Simulation summary

compound; symmetry; system; functional; remark; calculated band gap [eV]; experimental value
ZrGeTe; P4/nmm; -1.2% uniaxial strain along [001]; PBE+D3(BJ); -; 0.00; unstrained ZrGeTe (tetragonal ZrSiS-type (PbFCl-type), P4/nmm): band gap 0 eV (metallic, no gap)
BaCaHfO6Zr; No. 47; cell parameters taken from BaPbHfZrO6; PBE0; -; 5.70; -
WTi2VO8; C222; +2.4% uniaxial strain along [010]; DFT-PBEsol; -; 0.00; -
AsAu3S3; No. 160; -; DFT-r2SCAN; -; 0.74; -
CaH2O2; No. 164; -; DFT-HSE06; -; 5.94; -
ScP2S4I; P4/mmm; at 4.5 GPa; AM05; -; 0.00; -
Ge5Si9; No. 5; (001) in-plane biaxial strain of +1.6%; DFT-r2SCAN; -; 0.55; -
GaInTe2; -; sheet; TPSS; -; 1.40; -
ScB2N3; P63/mcm; on the lattice of AlB2N3; DFT (LDA); -; 0.41; -
Br4CdSn; No. 12; -; rev-vdW-DF2; -; 2.15; -
pyrochlore Bi2O7Sn2; No. 227; uniaxial [001] strain of +1%; DFT-PBE; -; 2.69; unstrained Bi2O7Sn2 (phase not stated): optical gap 2.79 eV (powder, direct-transition Tauc plot, UV-vis diffuse reflectance)
Al3Ga5Se8; No. 156; (0001) in-plane biaxial strain of +1%; HSE06@PBE; -; 1.57; -
SSe3W2; No. 8; +2.4% biaxial strain in (001), no Poisson relaxation; HSE06@PBE; -; 1.19; -
CCaNSb; No. 160; -; DFT-PBEsol; -; 0.26; -
Sb2Se2Te; No. 166; -; PBE+D3(BJ); doubtful: the gap is so narrow that the bands may be crossed or inverted; 0.14; -
Cd2HgS2Se; P3m1; +1.6% biaxial strain in the (0001) plane, other dimensions held; HSE06@PBE; -; 0.90; -
TiFeO3; Cmcm; -; DFT-PBEsol; -; 0.00; -
BrNPb2; No. 166; cell parameters taken from Pb2NI; r²SCAN+rVV10; -; 0.00; -
corundum-type O3Ti2; -; uniaxially strained by +1.5% along [0001], zero transverse strain; GFN1-xTB (tight binding); -; 0.00; unstrained O3Ti2 (α, R-3c): band gap 0.1 eV (approximate value)
Cs2F12Zn3Zr; No. 166; +3.6% biaxial strain in (0001), no Poisson relaxation; DFT-HSE06; -; 5.97; -
Ga2SeTe; No. 187; -; HSE06@PBE; -; 0.75; GaTe0.5Se0.5 (alloy, monoclinic, C2/m): band gap 1.8 eV (nanostructure, photoluminescence)
IrMo4Pt3; No. 25; (001) in-plane biaxial strain of -0.75%; DFT (LDA); -; 0.00; -
CaO6Pb2Sr; No. 121; cell parameters taken from SrCaSn2O6; mBJ; -; 1.44; -
Se2Te2Zr5; No. 12; (100) in-plane biaxial strain of +2%; DFT (LDA); -; 0.00; -